First-principles data

Crystal & Symmetry & System & measured & Theory & Result \\
\hline
Ba1 N2 Si1 & P-6m2 & - & Ba1 N2 Si1 (Cmce): volume 15.09 Å³/atom (150 K, diffraction) & rev-vdW-DF2 & volume 23 Å³/atom \\
Ti2S3Te & R-3m & - & - & SevenNet-l3i5 (machine-learned potential) & formation energy -1.1 eV/atom \\
WMoO4 & - & sheet & - & LDA & calculated band gap 1.0 eV \\
Al4 As1 P2 Sb1 & Cm & - & - & PBE+D3 & formation energy -0.4 eV/atom \\